Au3CuIn2Sn6 [P-3m1, No. 164]
functional: hybrid DFT (HSE06)
remark: doubtful: it includes the strain energy of another functional's geometry
formation energy: 0.0 eV/atom

Rh2AgZn3 [Cmmm, No. 65]
functional: r2SCAN+D3(BJ)+SOC
D(E) averaged from about 0.4 eV below to about 0.4 eV above EF: 0.209 states/eV per atom

Ti3Ir2Ge3 [P-62m], Al substituting for Ge, 1 in 9
functional: DFT (r2SCAN)
substitution energy: 0.0 eV

SrPtO3 [Cmcm, No. 63]
functional: DFT (r2SCAN)
calculated minimum direct band gap: 1.421 eV

Ca3Pd7Ag2 [C2/m, No. 12], neutral silver-site vacancy, 36 atoms/cell
functional: DFT (r2SCAN)
D(E) averaged from about 0.4 eV below to about 0.4 eV above EF: 0.437 states/eV per atom

Hf2Pd2Cu2InGa [P-4m2, No. 115], neutral antisite hafnium on the copper sublattice, 32-atom simulation cell, with respect to the elemental phases
functional: r2SCAN+SOC
remark: doubtful: it includes the strain energy of another functional's geometry
energy of formation: 1.1 eV

HfZrTi6Pd8In4Sb4 [C2, No. 5]
functional: DFT (r2SCAN)
directional harmonic mean hole mass ⟨1/mh*⟩⁻¹: 0.838 m0
alloy formation enthalpy from the C2 parent compounds ZrTi3Pd4In2Sb2 and HfTi3Pd4In2Sb2: -0.002 meV atom⁻¹

Sc2TiMnSi2 [P-4m2, No. 115], (001) face, film thickness 7.0 Å
functional: PET-OMat-S (machine-learned potential)
surface energy per unit area: 0.9 J m⁻²

Mg2SiO4 [Cmc21], Ge substituting for Mg (6-fold site), 1 in 20
functional: DFT (PBEsol)
substitution energy: 5.1 eV

Nb2W8Mo [C2/m, No. 12], (001) face, film thickness 13.7 Å
functional: hybrid DFT (HSE06)
calculated E_gap: 0.0 eV

antiperovskite Sr3NSb [Pm-3m]
functional: DFT (r2SCAN)
lattice constant a: 5.195 Å
mass density: 4.722 g/cm³
mean NN distance: 2.812 Å
Sb–neighbour distance averaged over the 12 closest atoms: 3.673 Å
expt.: a = 5.173 Å (Guinier powder XRD)

Li2BaSiSSe3 [Cm, No. 8]
functional: DFT (PBEsol)
conduction-band effective mass: 0.40 m0

SrPdSn3 [I4mm, No. 107]
functional: DFT (r2SCAN)
D(E) averaged from about 0.4 eV below to about 0.4 eV above EF: 0.312 states/eV per atom

W2Mo3 [I4/mmm, No. 139], (110) face, film thickness 6.7 Å
functional: DFT (PBEsol)
workfunction: 4.8 eV

HfV3C4 [R-3m, No. 166], neutral antisite hafnium on the vanadium sublattice (site 2 of 2), 32-atom simulation cell, with respect to the elemental phases
functional: r2SCAN+SOC
remark: doubtful: it includes the strain energy of another functional's geometry
energy of formation: -0.5 eV

Ag3ZnIn8 [Pm-3m, No. 221], (111) face, film thickness 3.8 Å
functional: TASK
workfunction: 3.8 eV

Cd4ZnS5 [Imm2, No. 44], (100) face, film thickness 6.1 Å
functional: hybrid DFT (HSE06)
calculated minimum direct band gap: 2.848 eV

ZrS3 [P21/m, No. 11], free-standing 2D crystal, 1 layer thick
functional: r2SCAN+D3(BJ)-ATM
calculated E_gap: 1.5 eV
expt.: bulk ZrS3 (P21/m): band gap = 1.91 eV

MgCuSi [P31m, No. 157]
functional: r2SCAN+D3(BJ)
D(E) averaged from about 0.4 eV below to about 0.4 eV above EF: 0.372 states/eV per atom

P [P-3m1, No. 164], free-standing 2D crystal, number of layers: 3
functional: HSE06+D3(BJ)
ionization potential (IP): 5.7 eV

BaPtZn [P63/mmc, No. 194], (11-20) face, film thickness 8.8 Å
functional: optB88-vdW
D(E) averaged from about 0.2 eV below to about 0.2 eV above EF: 0.381 states/eV per atom

Hf2MnIr [P4/mmm, No. 123], nickel on the iridium site, 1 out of 8
functional: MACE-MPA-0 (machine-learned potential)
substitution energy: 1.0 eV

SrGe2As2, neutral arsenic-site vacancy in a sheet, 35 atoms/cell
functional: DFT (PBEsol)
remark: doubtful
workfunction: 4.3 eV

Fe5PtPdNi3 [Amm2, No. 38], (010) face, film thickness 5.4 Å
functional: hybrid DFT (HSE06)
remark: doubtful
spin polarization ratio near the Fermi energy: -22.24 %

RbK2BiI6 [R3], Cs substituting for K (site 1 of 2), 1 in 8
functional: DFT (r2SCAN)
substitution energy: -0.1 eV

RbTlIn2I3Cl [Pm]
functional: DFT (PBEsol)
compression modulus: 13 GPa

Pt2Ge [P31m, No. 157], gold on the platinum site (11-fold site), 1 out of 18
functional: OFR2
D(E) averaged from about 0.4 eV below to about 0.4 eV above EF: 0.178 states/eV per atom

BaV2P2 [I4/mmm, No. 139], chromium on the vanadium site, 1 out of 10
functional: DFT (r2SCAN)
substitution energy: 0.9 eV

MgIrRhAl [F-43m, No. 216], neutral antisite iridium on the magnesium sublattice, 32 atoms/cell
functional: DFT (r2SCAN)
D(E) averaged from about 0.4 eV below to about 0.4 eV above EF: 0.345 states/eV per atom

NiAu6Cu5 [Immm], (001) surface, 6.0 Å film
functional: DFT (PBEsol)
D(E) averaged from about 0.2 eV below to about 0.2 eV above EF: 0.463 states/eV per atom

Sc2Ti2BiSb [I4mm, No. 107], neutral antisite scandium on the bismuth sublattice, 30 atoms/cell
functional: DFT (PBEsol)
D(E) averaged from about 0.4 eV below to about 0.4 eV above EF: 1.129 states/eV per atom

YHfP2 [R-3m, No. 166], (11-20) face, film thickness 5.7 Å
functional: hybrid DFT (HSE06)
remark: doubtful: it includes the strain energy of another functional's geometry
surface energy per unit area: 1.7 J m⁻²